Q: What does rev-vdW-DF2 give for VGa2Al8 [P-1]?
A: The near-Fermi-level density of states (DOS, window half-width ≈ 0.4 eV) is 0.426 states/eV per atom.

Task: estimate the HSE06 result for the (110) surface plane of Rb2LiAlH6 [Fm-3m] (d_slab = 11.3 Å).
Answer: IP 4.9 eV

Q: What does GAM give for Mo3Cu [Pm-3n]?
A: The near-Fermi-level density of states (DOS, window half-width ≈ 0.4 eV) is 0.936 states/eV per atom, the isotropic shear modulus μ (Hill approximation) is 105.6 GPa, the aggregate Young's modulus Y (VRH) is 273.7 GPa, the second-order elastic constant C11 is 444.0 GPa, the second-order elastic constant C12 is 113.4 GPa and the second-order elastic constant C44 is 77.63 GPa.

Task: estimate the r2SCAN result for the (110) surface of LaYInGa [F-43m] (10.5 Å film).
Answer: near-Fermi-level density of states (DOS, window half-width ≈ 0.2 eV) 0.691 states/eV per atom

Task: estimate the r2SCAN result for Be_Ir (site 1 of 2) in FeIr3 [P4/mmm] (1-in-24 replacement).
Answer: substitution energy E_sub -0.1 eV

Task: estimate the r2SCAN result for SrCuO4 [P-1].
Answer: E_f -1.3 eV atom⁻¹

Task: estimate the r²SCAN+D3(BJ) result for Te_P in Sc2HfP2 [P4/mbm] (1-in-16 replacement).
Answer: substitution energy E_sub 1.7 eV

Task: estimate the r2SCAN result for Ag_Pt (11-fold site) in Pt7ZnSi2 [I4/mmm] (1-in-21 replacement).
Answer: cell parameter a 3.965 angstrom, unit cell dimension c 19.45 angstrom, mean dopant–neighbour distance over the 2 closest atoms 2.571 angstrom and change in average atomic volume 0.521 %

Q: What does r²SCAN+D3(BJ)-ATM give for AlB2-type VB2 [P6/mmm]?
A: The average volume per atom is 8 Å³ per atom.
As measured, VB2 (P6/mmm) has a volume of 7.82 Å³/atom (diffraction).

Q: What does LAK give for Ge_Ga (site 2 of 2) in MnGa2Se4 (manganese gallium selenide) [I-4] (doped with 25% germanium)?
A: The M_tot per cell is 9.002 μB and the largest single-site spin moment (m_max) is 4.337 μB.

Task: estimate the HSE06 result for BaZnP2O7 [P-1].
Answer: theoretical widest band gap in the vicinity of the Fermi level 6.445 eV and theoretical occupied-unoccupied gap 6.445 eV

Q: What does PBEsol give for the (11-20) surface of HgZn2Te3 [P3m1] (4.4 Å film)?
A: The electron affinity χ is 3.4 eV.